Simulation summary

Al4ZrTiO10 in Amm2 by GGA-PBEsol -> average volume per atom 10.6 A^3/atom
Cu3Al5 in Fmm2 by LAK -> density of states N(E) averaged over approximately EF ± 0.2 eV 0.303 states/eV per atom
Cu2SiS3 in Cmc21, +2% uniaxial strain along [100], other dimensions held by DFT-LDA -> calculated smallest direct gap 1.473 eV; vs measured: unstrained Cu2SiS3 (Cc): band gap = 2.56 eV (powder)
ordered BaS0.5Te0.5 in R-3m by HSE -> average volume per atom 37.9 A^3/atom
AgHg2InS4 in I-42m, +3% uniaxial strain along [001] by r2SCAN+SOC -> E_strain 1.706 meV per atom, uniaxial stress (+ tensile, − compressive) 0.759 GPa
SnAsSe in Pnna by DFT-LDA -> average volume per atom 27.0 A^3/atom
CuAgHgI4 in I-4 by r2SCAN+D3(BJ) -> heat of formation -0.48 eV atom⁻¹
antiperovskite Y3TlC in Pm-3m by GGA-PBEsol -> Hill shear modulus 67.58 GPa, aggregate Young's modulus Y (VRH) 159.7 GPa, single-crystal elastic constant C11 183.1 GPa, single-crystal elastic constant C12 33.89 GPa, single-crystal elastic constant C44 63.27 GPa, Poisson's ratio from the Hill-averaged bulk and shear moduli 0.182
ordered Mg0.5Zn0.5S0.25Te0.75 in Pm by r²SCAN -> calculated VBM–CBM gap 1.10 eV
SrZrSO6 in P312 by GGA-PBEsol -> minimum optical phonon frequency ω_min at the Γ point (imaginary modes negative) 43.05 cm-1, average ε∞ 3.764, static refractive index n(0) averaged over directions 1.940, optical birefringence (extraordinary minus ordinary) -0.265
Ta2Mn in I4/mmm by PET-OMat-S (machine-learned potential) -> single-crystal elastic constant C44 96.17 GPa, Poisson's ratio from the Hill-averaged bulk and shear moduli 0.314, aggregate compressional wave velocity VP 4.804 km s⁻¹, polycrystalline transverse sound velocity 2.501 km s⁻¹, elastic Debye temperature θD 332.4 K
LiZnSH in R-3m by HSE -> average volume per atom 14.7 A^3/atom
PtNi3Al4 in Im-3m by PET-OMat-S (machine-learned potential) -> average volume per atom 12.8 A^3/atom
cubic magnesium dioxide, -4.5% biaxial strain in the (001) plane, other dimensions held by SevenNet-0 (machine-learned potential) (remark: without LO-TO splitting) -> maximum zone-center phonon frequency (no LO-TO splitting) 707 cm-1
TiNbAu in P4/nmm by TM -> density of states N(E) averaged over approximately EF ± 0.2 eV 0.929 states/eV per atom
In2AuAg in Fm-3m by HSE (remark: doubtful: it includes the strain energy of another functional's geometry) -> heat of formation -0.04 eV atom⁻¹
Sc2Zr2CoNiZn2 in I4mm by WC (remark: doubtful: the average over energy may be far from the value at the Fermi level itself, and can even change the other way) -> density of states N(E) averaged over approximately EF ± 0.2 eV 0.830 states/eV per atom
tantalum tetratelluride (TaTe4) in P4/mcc, -0.8% uniaxial strain along [001] by r²SCAN -> minimum optical phonon frequency ω_min at the Γ point (imaginary modes negative) 53.73 cm-1
La2Y2O4TeSe in Amm2, +2% biaxial strain in the (001) plane, other dimensions held by r²SCAN -> minimum optical phonon frequency ω_min at the Γ point (imaginary modes negative) 40.98 cm-1, average ε∞ 5.891, static refractive index n(0) averaged over directions 2.427
Ti3S2Se4 in P3m1 by TPSS (remark: doubtful: it includes the strain energy of another functional's geometry) -> heat of formation -1.22 eV atom⁻¹
ZrRu2Si in Fm-3m by GGA-PBEsol -> average volume per atom 14.5 A^3/atom
AuAg3 in I4/mmm by r2SCAN+D3(BJ) -> density of states N(E) averaged over approximately EF ± 0.2 eV 0.256 states/eV per atom, average vF 13.46 10⁵ m/s
ordered Hf0.5Zr0.5ZnCuAl in P-4m2 by TM -> density of states N(E) averaged over approximately EF ± 0.2 eV 0.312 states/eV per atom
gamma-CsPbI3 in Pnma by HSE -> minimum optical phonon frequency ω_min at the Γ point (imaginary modes negative) 14.75 cm-1